Simulation summary

We ran r2SCANh on LuBi$_{2}$O$_{4}$Br (space group P4/mmm, tetragonal) and found that its V/N is 17.0 Å³/atom. As measured, it has a volume of 16.82 Å³/atom (diffraction).
We ran r²SCAN on YPdAs (space group P6$_{3}$/mmc, hexagonal) and found that its V/N is 20.0 Å³/atom.